ScPS4 (#2) (temp. 300 K) was studied in r2SCAN+rVV10, where its frequency below which phonons contribute 50% of κL equals 43 cm⁻¹ and its frequency below which phonons contribute 90% of κL equals 124 cm⁻¹.

RuBiS (#14) (temp. 300 K) was studied in r2SCAN meta-GGA, where its cubic anharmonic force as a percentage of the harmonic force at classical thermal displacements equals 13, its percent of heat-carrying phonon scattering due to four-phonon processes equals 2 and its Wigner coherence term as a percentage of total κL equals 0.00.

La2SeF4 (#166) was studied in r2SCAN meta-GGA (remark: without LO-TO splitting), where its top zone-centre optical mode equals 356 cm⁻¹.

Within HSE06 + SOC, holes in Ru2Si3 (Pbcn) is found to have a thermoelectric power (TEP) at 300 K with doping of 1e+18 per cubic centimetre of 340 μV K⁻¹, a thermoelectric power (TEP) at 300 K with doping of 1e+19 per cubic centimetre of 158 μV K⁻¹ and a thermoelectric power (TEP) at 300 K with doping of 1e+20 per cubic centimetre of 46 μV K⁻¹.

Experiment gives FeTe (P63/mmc) a volume of 17.67 Å³/atom (diffraction). FeTe (#67) was studied in r2SCAN+rVV10, where its mean atomic volume equals 25.1 A^3/atom.

BiZrTaO6 (P-31c) was studied in r2SCAN meta-GGA, where its one-dimensional r.m.s. amplitude of vibration of bismuth atoms at 298 K equals 0.105 angstrom, its one-dimensional r.m.s. amplitude of vibration of zirconium atoms at 298 K equals 0.078 angstrom, its one-dimensional r.m.s. amplitude of vibration of tantalum atoms at 298 K equals 0.072 angstrom and its one-dimensional r.m.s. amplitude of vibration of oxygen atoms at 298 K equals 0.090 angstrom.

BaLaCuTe3 (Cmcm) was studied in HSE06 hybrid DFT, where its optical dielectric constant equals 7.36, its index of refraction (n) equals 2.71, its birefringence Δn equals 0.156, its R (below Eg) equals 0.213 and its electronic part of the polarisability (αel) equals 32.2 Å³ per formula unit.

Electrons in BiCuOSe (P4/nmm) was studied in HSE06 + SOC, where its maximum S²σ/τ at 300 K equals 7.3 ×10¹⁰ W/(m K² s), its maximum S²σ/τ at 600 K equals 26 ×10¹⁰ W/(m K² s) and its maximum S²σ/τ at 900 K equals 50 ×10¹⁰ W/(m K² s).

Within HSE06 hybrid DFT, the inner-shell 2p3/2 electrons of S atoms in chalcopyrite AlAgS2 (#122) is found to have a BE relative to the VBM of 160.50 eV.

Within HSE06 + SOC, holes in CuAlS2O8 (#12) (remark: The holes are so heavy that they may hop rather than move in bands, which the calculation assumes) is found to have a thermoelectric power (TEP) at 900 K with doping of 1e+18 per cubic centimetre of 819 μV K⁻¹, a thermoelectric power (TEP) at 900 K with doping of 1e+19 per cubic centimetre of 621 μV K⁻¹, a thermoelectric power (TEP) at 900 K with doping of 1e+20 per cubic centimetre of 422 μV K⁻¹ and a thermoelectric power (TEP) at 900 K with doping of 1e+21 per cubic centimetre of 218 μV K⁻¹.

Within r2SCAN+U and HSE06, MoSrO3 (#2) is found to have a wavenumber of the most intense infrared band of 582 cm⁻¹, a maximum IR mode intensity of 1510 km/mol, a ΣI_IR of 7218 km/mol and a max. polar LO freq. of 716 cm⁻¹.

Within r2SCAN+rVV10, SnMnCu2Te3S (#8) is found to have a ⟨ωph⟩ of 139 cm⁻¹, an equivalent Debye temperature for the first phonon frequency moment of 266 K, a max. phononic bandgap width of 77 cm⁻¹, an E_ZPE of 25.8 meV atom⁻¹ and a specific heat cv at 298 K of 0.266 J/(g K).

Within r2SCAN and r2SCAN+rVV10, SeS (#5) is found to have a max. polar LO freq. of 543 cm⁻¹.

Experiment gives CuBr (F-43m) an electronic permittivity of 4.4 (optical dielectric constant). zinc-blende CuBr was studied in r2SCAN meta-GGA, where its most intense Raman peak equals 132 cm⁻¹, its area percentage of the strongest Raman peak equals 100, its Raman scattering efficiency of the most intense mode equals 1400 ×10⁻⁹ per cm per sr, its Raman efficiency summed over all modes equals 1400 ×10⁻⁹ per cm per sr and its isotropic average of the electronic dielectric tensor equals 5.08.

Within r2SCAN and r2SCAN+rVV10, AlMg2AgTe4 (#121) is found to have a max. polar LO freq. of 326 cm⁻¹.

Se2Cl2 (#14) was studied in r2SCAN+rVV10, where its specific heat cv at 298 K equals 0.412 J/(g K).

CHF2KO4S2 (#14) was studied in HSE06 hybrid DFT, where its optical dielectric constant equals 2.30, its index of refraction (n) equals 1.52, its birefringence Δn equals 0.128, its R (below Eg) equals 0.042 and its electronic part of the polarisability (αel) equals 10.7 Å³ per formula unit.

Al2AuCuO4 (#187) was studied in r2SCAN meta-GGA, where its F_vib including zero-point energy at 50 K equals 74 meV atom⁻¹, its F_vib including zero-point energy at 100 K equals 73 meV atom⁻¹, its F_vib including zero-point energy at 200 K equals 65 meV atom⁻¹, its F_vib including zero-point energy at 298 K equals 50 meV atom⁻¹, its F_vib including zero-point energy at 600 K equals -29 meV atom⁻¹ and its F_vib including zero-point energy at 1000 K equals -188 meV atom⁻¹.

MgCuBaF7 (#14) (temp. 600 K) was studied in r2SCAN meta-GGA, where its 50% thermal conductivity accumulation frequency at 100 nm grain size equals 48 cm⁻¹ and its 90% thermal conductivity accumulation frequency at 100 nm grain size equals 204 cm⁻¹.

Within r2SCAN meta-GGA, HfIn2TeO8 (#65) is found to have a wavenumber of the most intense infrared band of 415 cm⁻¹, a maximum IR mode intensity of 2956 km/mol, a ΣI_IR of 10141 km/mol and a max. polar LO freq. of 782 cm⁻¹.

Within r2SCAN+rVV10, Zn4CdTe4Se (#44) is found to have a Cd-projected ⟨ωph⟩ of 99 cm⁻¹, a Zn-projected ⟨ωph⟩ of 140 cm⁻¹, a Te-projected ⟨ωph⟩ of 116 cm⁻¹ and a Se-projected ⟨ωph⟩ of 153 cm⁻¹.

MoW (#65) was studied in PBEsol + SOC, where its electron-phonon resistivity at 300 K equals 5.6 micro-ohm cm.

Within r2SCAN meta-GGA, Th2N2S (#164) is found to have an optical dielectric constant of 7.06, a lattice contribution to the permittivity ε_latt of 14.8, an index of refraction (n) of 2.66, a birefringence Δn of 0.011, a R (below Eg) of 0.205 and an electronic part of the polarisability (αel) of 15.5 Å³ per formula unit.

Electrons in MgCN2 (P63/mmc) was studied in HSE06 + SOC, where its thermoelectric power (TEP) at 300 K with doping of 1e+18 per cubic centimetre equals -573 μV K⁻¹, its thermoelectric power (TEP) at 300 K with doping of 1e+19 per cubic centimetre equals -376 μV K⁻¹, its thermoelectric power (TEP) at 300 K with doping of 1e+20 per cubic centimetre equals -188 μV K⁻¹ and its thermoelectric power (TEP) at 300 K with doping of 1e+21 per cubic centimetre equals -58 μV K⁻¹.